* CdZnSi$_2$O$_6$ in #146, -1.5% [1$\bar{1}$00] uniaxial strain: PBEsol c 14.54 Å, density 5.643 g/cm³, ⟨d$_{NN}$⟩ 1.833 Å, minimum first-shell distance around Zn 1.956 Å, d$_{max}$ from Zn to its first coordination shell 1.967 Å, average strain perpendicular to the loading direction 0.463 %
* IrCo in R-3m, +1.2% uniaxial strain along [11-20]: LDA c 12.30 Å, density 17.08 g/cm³, ⟨d$_{NN}$⟩ 2.547 Å, minimum first-shell distance around Ir 2.547 Å, d$_{max}$ from Ir to its first coordination shell 2.643 Å, average strain perpendicular to the loading direction -0.288 %
* Ge$_{13}$Si in #160, (10$\bar{1}$0)-plane biaxial strain: +3%: r2SCAN c 70.58 Å, density 4.870 g/cm³, ⟨d$_{NN}$⟩ 2.461 Å, minimum first-shell distance around Si 2.441 Å, d$_{max}$ from Si to its first coordination shell 2.477 Å, strain component in the direction normal to (10$\bar{1}$0) -1.243 %
* orthorhombic Mn2SeSO8 in #38, without spin polarization: r2SCAN (remark: doubtful) c 8.082 Å
* K$_2$Zn$_3$N$_2$Te in #191, pressure: 0.5 GPa: LDA (remark: doubtful) c 5.721 Å
* Ta$_2$Si in #140, (100)-plane biaxial strain: +3%: PBEsol c 5.189 Å, density 13.20 g/cm³, ⟨d$_{NN}$⟩ 2.621 Å, minimum first-shell distance around Si 2.594 Å, d$_{max}$ from Si to its first coordination shell 2.652 Å, strain component in the direction normal to (100) -2.645 % [measured: unstrained Ta2Si (Al2Cu type, I4/mcm): density = 13.56 g/cm³; unstrained Ta2Si (C16, I4/mcm): a = 6.142, c = 5.029 Å]
* NbN in I41md, -2% biaxial strain in the (100) plane: PBE c 10.12 Å, density 8.377 g/cm³, ⟨d$_{NN}$⟩ 2.208 Å, minimum first-shell distance around N 2.207 Å, d$_{max}$ from N to its first coordination shell 2.249 Å, strain component in the direction normal to (100) 0.887 % [measured: unstrained NbN (rock salt (B1), Fm-3m): density = 8.48 g/cm³ (X-ray density)]
* tetragonal PbTiO$_3$, +1.5% [110] uniaxial strain: PBEsol (remark: doubtful) c 4.106 Å, average strain perpendicular to the loading direction -0.941 % [measured: unstrained PbTiO3 (tetragonal perovskite type, P4mm): a = 3.896, c = 4.136 Å]
* Ga$_2$AlN$_3$ in #156, (10$\bar{1}$0)-plane biaxial strain: +1.6%: PBEsol c 15.61 Å, density 5.102 g/cm³, ⟨d$_{NN}$⟩ 1.931 Å, minimum first-shell distance around N 1.917 Å, d$_{max}$ from N to its first coordination shell 1.982 Å, strain component in the direction normal to (10$\bar{1}$0) -0.980 %
* Cd4Hg4Te7Se in P3m1, +0.8% biaxial strain in the (10-10) plane: PBEsol c 7.536 Å, density 6.802 g/cm³, ⟨d$_{NN}$⟩ 2.770 Å, minimum first-shell distance around Se 2.676 Å, d$_{max}$ from Se to its first coordination shell 2.694 Å, strain component in the direction normal to (10$\bar{1}$0) -0.887 %
* Cu$_5$Ni in #187: PBE (remark: doubtful) c 12.60 Å
* Zr2Al3C4 in P63/mmc, +2% uniaxial strain along [11-20]: PBE c 22.20 Å, density 4.701 g/cm³, ⟨d$_{NN}$⟩ 2.116 Å, minimum first-shell distance around Al 1.950 Å, d$_{max}$ from Al to its first coordination shell 2.077 Å, average strain perpendicular to the loading direction -0.429 % [measured: Zr2Al3C4 (P63/mmc): c = 22.2 Å (film, X-ray diffraction); unstrained Zr2Al3C4 (P63mc): density = 4.73 g/cm³ (ceramic)]
* Zr$_2$CH in #166: PBEsol (remark: doubtful) c 15.68 Å
* GeSi$_4$C$_4$Sn in #156, (10$\bar{1}$0)-plane biaxial strain: -2%: r2SCAN c 13.60 Å, density 4.556 g/cm³, ⟨d$_{NN}$⟩ 1.912 Å, minimum first-shell distance around C 1.837 Å, d$_{max}$ from C to its first coordination shell 2.078 Å, strain component in the direction normal to (10$\bar{1}$0) 1.092 %
* delta-AuSn in P63/mmc, -2% uniaxial strain along [11-20]: r2SCAN c 5.614 Å, density 11.41 g/cm³, ⟨d$_{NN}$⟩ 2.841 Å, minimum first-shell distance around Au 2.807 Å, d$_{max}$ from Au to its first coordination shell 2.880 Å, average strain perpendicular to the loading direction 0.871 % [measured: unstrained AuSn (NiAs type, P63/mmc): a = 4.314, c = 5.512 Å; unstrained AuSn (δ, NiAs type, P63/mmc): density = 11.74 g/cm³]
* Na$_3$V$_6$N$_{11}$ in #100, (100)-plane biaxial strain: +1.2%: r2SCAN c 5.158 Å, density 3.117 g/cm³, ⟨d$_{NN}$⟩ 1.905 Å, minimum first-shell distance around N 1.757 Å, d$_{max}$ from N to its first coordination shell 1.870 Å, strain component in the direction normal to (100) -1.009 %